First-principles data

We ran PBE on W2TeO9 in Cmmm (-2.4% uniaxial strain along [100]) and found that its unit cell dimension a is 7.255 Å, its unit-cell parameter b is 12.85 Å, its unit-cell edge length c is 3.829 Å, its crystallographic density D$_{x}$ is 5.948 g cm⁻³, its mean nearest-neighbor separation is 1.903 Å and its shortest Te–neighbor distance in the first coordination shell is 1.914 Å. When Ag3Cu3Sn2 in Pmm2 (-0.75% biaxial strain in the (100) plane) is calculated with LDA, the unit cell dimension a is 4.509 Å, the unit-cell parameter b is 5.672 Å, the unit-cell edge length c is 4.853 Å, the crystallographic density D$_{x}$ is 10.06 g cm⁻³, the mean nearest-neighbor separation is 2.694 Å and the shortest Cu–neighbor distance in the first coordination shell is 2.663 Å. When monoclinic Sc$_{3}$In$_{2}$AlN$_{6}$ in C2/m, no. 12 (under biaxial strain of -2.4% in the (001) plane) is calculated with PBEsol, the unit cell dimension a is 10.28 Å, the unit-cell parameter b is 3.098 Å, the unit-cell edge length c is 9.018 Å, the crystallographic density D$_{x}$ is 6.055 g cm⁻³, the mean nearest-neighbor separation is 2.155 Å and the shortest N–neighbor distance in the first coordination shell is 2.079 Å. We ran PBE on Li4Sr in P63/mmc (+1.2% uniaxial strain along [0001]) and found that its unit cell dimension a is 10.53 Å, its unit-cell edge length c is 8.614 Å, its crystallographic density D$_{x}$ is 1.389 g cm⁻³, its mean nearest-neighbor separation is 3.067 Å, its shortest Sr–neighbor distance in the first coordination shell is 3.667 Å and its longest Sr–X distance (X = first-shell neighbor) is 4.436 Å. We ran r²SCAN on trigonal Zr$_{3}$WMo$_{2}$N$_{6}$ in P3m1, no. 156 (at 5 gigapascals) and found that its unit cell dimension a is 2.978 Å, its unit-cell edge length c is 17.20 Å, its crystallographic density D$_{x}$ is 9.219 g cm⁻³, its mean nearest-neighbor separation is 2.220 Å, its shortest Mo–neighbor distance in the first coordination shell is 2.180 Å and its longest Mo–X distance (X = first-shell neighbor) is 2.230 Å. We ran PBE on SmFe4Co5Ge4 in #140 and found that its unit cell dimension a is 7.901 Å and its unit-cell edge length c is 11.83 Å. We ran PBE+D3(BJ) on hexagonal AlBNP in P$\bar{6}$m2, no. 187 and found that its unit cell dimension a is 3.161 Å, its unit-cell edge length c is 6.477 Å, its crystallographic density D$_{x}$ is 2.453 g cm⁻³, its mean nearest-neighbor separation is 1.825 Å, its shortest P–neighbor distance in the first coordination shell is 1.825 Å and its longest P–X distance (X = first-shell neighbor) is 1.825 Å. When rhombohedral Mg$_{6}$ZnO$_{7}$ in R$\bar{3}$m, no. 166 is calculated with r²SCAN, the unit cell dimension a is 2.981 Å, the unit-cell edge length c is 51.06 Å, the crystallographic density D$_{x}$ is 4.098 g cm⁻³, the mean nearest-neighbor separation is 2.103 Å, the shortest Zn–neighbor distance in the first coordination shell is 2.132 Å and the longest Zn–X distance (X = first-shell neighbor) is 2.132 Å. When monoclinic Ti$_{4}$Pt$_{3}$NiSi$_{8}$ in Pm, no. 6 is calculated with PBE, the unit cell dimension a is 5.796 Å, the unit-cell parameter b is 3.626 Å, the unit-cell edge length c is 11.72 Å, the crystallographic density D$_{x}$ is 7.166 g cm⁻³, the mean nearest-neighbor separation is 2.442 Å and the lattice angle β of the conventional cell is 94.12 deg. When B20 cobalt monogermanide in P2$_{1}$3, no. 198 is calculated with LDA, the unit cell dimension a is 4.532 Å, the crystallographic density D$_{x}$ is 9.386 g cm⁻³ and the mean nearest-neighbor separation is 2.344 Å. When CoGe (P213) is measured, a = 4.637 Å (cubic B20 (FeSi type), powder, earlier published value). When CoGe (Ni3Sn4 type, C2/m) is measured, the density is 8.24 g/cm³ (pycnometric). We ran r²SCAN on tetragonal rubidium pertechnetate in I4$_{1}$/a, no. 88 (at 3 gigapascals) and found that its unit cell dimension a is 5.668 Å, its unit-cell edge length c is 12.63 Å, its crystallographic density D$_{x}$ is 4.048 g cm⁻³, its mean nearest-neighbor separation is 1.893 Å and its average Rb-site bond length (8 nearest neighbors) is 2.826 Å. In experiments on RbTcO4 (I41/a) at ambient pressure, a = 5.758, c = 13.54 Å (diffraction). We ran PBEsol on Al4PAs3 in Pmm2 (+2% biaxial strain in the (001) plane) and found that its unit cell dimension a is 4.060 Å, its unit-cell parameter b is 8.119 Å, its unit-cell edge length c is 5.506 Å, its crystallographic density D$_{x}$ is 3.327 g cm⁻³, its mean nearest-neighbor separation is 2.433 Å and its shortest As–neighbor distance in the first coordination shell is 2.467 Å.